DFT results

Task: estimate the DFT-LDA result for ZrMoNi2Ge4 (P4mm).
Answer: magnetic moment 0.00 μ_B/atom

Task: estimate the DFT-LDA result for Co3N (P6322) (+1.5% uniaxial strain along [0001], other dimensions held).
Answer: DOS near E_F (about ±0.2 eV) 1.337 states/eV per atom, spin polarization near E_F -41.06 % and largest local spin magnetic moment μ_spin 0.800 Bohr magnetons

Q: What does r²SCAN give for MnAu5 (Cmmm) (lattice parameters set to MnPd5 values) (remark: without LO-TO splitting)?
A: The maximum zone-center phonon frequency (no LO-TO splitting) is 232 cm-1.

Q: What does HSE give for AgLaSn (P6_3/mmc) (lattice parameters set to MgLaSn values)?
A: The calculated band gap E_g is 0.00 eV.

Task: estimate the HSE result for SrAgCuSi2 (I-4m2).
Answer: DOS near E_F (about ±0.2 eV) 0.272 states/eV per atom, G_VRH 49.30 GPa, Hill Young's modulus E_H 122.4 GPa, elastic stiffness c11 140.2 GPa, elastic stiffness c12 32.19 GPa and elastic stiffness c13 56.14 GPa

Q: What does DFT-LDA give for V2RhC (R-3m)?
A: The V/N is 11.0 Å^3/atom.

As measured, Na2O (Fm-3m) has a volume of 14.25 Å³/atom (diffraction).
Q: What does N12 give for Na2O (disodium oxide) (P4_2/mnm)?
A: The V/N is 16.3 Å^3/atom.

Task: estimate the GW (G0W0 from r2SCAN) result for PbCdSe2 (R-3m).
Answer: calculated band gap E_g 0.96 eV